Computed values

At the DFT (PBEsol) level, Ge1 O4 Si1 (P21/c) (+2.25% biaxial strain in (001), no Poisson relaxation) shows a hole mass (harmonic mean over directions) of 1.315 m_e.
At the DFT (PBEsol) level, ScAl3N4 (P3m1) (at 4 GPa) shows a hole mass (harmonic mean over directions) of 1.296 m_e.
At the DFT (PBE) level, Ca1 O8 Pt3 Sr1 (R3m) (ε_[11-20] = -1.6%, uniaxial) shows a hole mass (harmonic mean over directions) of 2.732 m_e, an energy relative to the unstrained cell of 1.780 meV/atom and a uniaxial stress, positive in tension of -2.408 GPa.
According to rVV10+U, CuBiBr4 (Cmmm) (remark: doubtful) has a hole mass (harmonic mean over directions) of 1.177 m_e.
At the rev-vdW-DF2 level, α-GeS (ε_[001] = +1%, uniaxial) shows a hole mass (harmonic mean over directions) of 0.466 m_e, an energy relative to the unstrained cell of 0.096 meV/atom and a uniaxial stress, positive in tension of 0.221 GPa. In experiments on unstrained GeS (orthorhombic layered, Pnma), the hole mass is 2.44 m_e (along c, 77 K, ARPES).
According to GLLB-SC, Al1 B1 N2 (Pmm2) (under 1 GPa pressure) (remark: doubtful) has a hole mass (harmonic mean over directions) of 1.094 m_e.
At the PBE+D3(BJ) level, Ga1 In1 S2 (P-6m2) (ε_[1-100] = -2.25%, uniaxial) shows a hole mass (harmonic mean over directions) of 0.372 m_e, an energy relative to the unstrained cell of 3.245 meV/atom and a uniaxial stress, positive in tension of -1.818 GPa.
According to PBE+D3(BJ), Al2 La1 Lu1 O6 (R32) (under biaxial strain of +1% in the (0001) plane) has a hole mass (harmonic mean over directions) of 0.936 m_e.
According to DFT (PBEsol), C2 Si1 Ti1 (P3m1) has a hole mass (harmonic mean over directions) of 1.561 m_e, a shear modulus (Hill average) of 75.43 GPa, a Young's modulus (Hill average) of 199.8 GPa, an elastic constant C11 of 339.8 GPa and an elastic constant C12 of 119.6 GPa.
At the r²SCAN+rVV10 level, K1 La1 O6 Ti2 (Amm2) (remark: doubtful) shows a hole mass (harmonic mean over directions) of 1.253 m_e.
According to DFT (PBEsol), Te2MoO9 (Cmmm) (remark: doubtful) has a hole mass (harmonic mean over directions) of 1.542 m_e.
At the PBE+U level, Be3 Ca1 O4 (Amm2) (remark: doubtful) shows a hole mass (harmonic mean over directions) of 2.397 m_e.
According to PBE+D3, Br1 I2 Pb1 Rb1 (P4/mmm) (under 2 GPa pressure) has a hole mass (harmonic mean over directions) of 0.068 m_e.
At the DFT (PBE) level, Al1 Gd1 O3 (R-3c) (remark: doubtful) shows a hole mass (harmonic mean over directions) of 0.957 m_e.
According to DFT (LDA), Mo2 S3 Se1 (P3m1) (uniaxial strain ∥ [1-100]: +3.6%, transverse dimensions constant) has a hole mass (harmonic mean over directions) of 0.675 m_e, an energy relative to the unstrained cell of 15.57 meV/atom and a uniaxial stress, positive in tension of 7.585 GPa.
At the SCAN level, Au3TaS2Te2 (Cmm2) shows a hole mass (harmonic mean over directions) of 0.309 m_e.